formula & space group & system & theory & remark & result & expt. \\
\hline
TaCu3 & Fm-3m & - & PBEsol+SOC & - & density of electronic states g(E) within roughly 0.2 eV on either side of the Fermi level 0.383 states/eV per atom; ⟨v_F⟩ 4.234 10⁵ m/s & - \\
ordered Ta₀.₅Nb₀.₅N & Imm2, No. 44 & under biaxial strain of +0.8% in the (001) plane & PBEsol & - & average volume per atom 11 Å³/atom & - \\
HgPb₂STe₂ & I4/mmm, No. 139 & - & r2SCAN & - & ρ 7.717 g/cm^3; average nearest-neighbor distance ⟨d_NN⟩ 2.684 angstrom; unit-cell parameter a 4.659 angstrom; c-axis lattice parameter 17.89 angstrom; average nearest-neighbor distance at the 6-coordinate Hg site 3.110 angstrom & - \\
MgTlO6Br & P312 & on the lattice of MgTlO6I & r2SCAN & - & density of electronic states g(E) within roughly 0.2 eV on either side of the Fermi level 0.465 states/eV per atom; Voigt–Reuss–Hill shear modulus 37.08 GPa; VRH-averaged elastic modulus E 98.75 GPa; single-crystal elastic constant C11 193.3 GPa; single-crystal elastic constant C12 76.35 GPa; single-crystal elastic constant C13 49.48 GPa & - \\
V₂Se₃ & R3̄c, No. 167 & - & PBEsol & not the ground state; doubtful & enthalpy of formation -0.7 eV per atom & - \\
potassium antimony hexafluoride & Fm3̄m, No. 225 & - & HSE06 & - & calculated E_g^dir 7.457 eV & - \\
ordered Ge₀.₂Si₀.₈C & Cm, No. 8 & - & r2SCAN & - & calculated bandgap energy 1.7 eV & - \\
Pt₃Zr₂S₅Se₅ & P3m1, No. 156 & - & HSE06+D3(BJ) & - & calculated bandgap energy 0.2 eV & - \\
TiReSe₄ & Cmmm, No. 65 & - & LDA & doubtful: it includes the strain energy of another functional's geometry & enthalpy of formation -0.4 eV per atom & - \\
palmierite-type Nb₂Ba₃O₈ & - & - & mTASK & - & calculated E_g^dir 6.457 eV & - \\
Ge₁₀Sn₃SiC₂ & Cm, No. 8 & +3.6% strain along the [010] axis, no transverse cell relaxation & SevenNet-l3i5 (machine-learned potential) & - & E(ε) − E(0) 7.990 meV/atom; uniaxial stress σ (positive in tension) 3.130 GPa & - \\
wurtzite indium monophosphide & P6₃mc, No. 186 & under biaxial strain of -1.6% in the (101̄0) plane & LDA & - & calculated E_g^dir 0.506 eV & InP (P63mc): band gap 1.42 eV (nanostructure, 300 K, photoluminescence) \\